First-principles data

DFT (PBE) predicts that CaLaCu4Ge4(010) surface (C2/m, no. 12) (4.2 Å film) has a density of states within about 0.2 eV of the Fermi level of 0.585 states/eV per atom.
DFT (PBEsol) predicts that the point defect Zn_Li in LiCaP (P31m, no. 157) (1 in 9) has a substitution energy of 1.65 eV.
DFT (PBEsol) gives ScAl3O6 (Cm, no. 8) a density of 3.828 g/cm³, a mean distance to the nearest neighbour of 1.867 Å, a lattice constant a of 10.78 Å, a lattice constant b of 2.925 Å, a lattice constant c of 6.343 Å and a β of the conventional cell of 105.8 °.
DFT (PBE) predicts that zinc-blende InP (F-43m, no. 216) has a volume of 26.4 Å³/atom. As measured, InP (F-43m) has a volume of 25.41 Å³/atom (diffraction).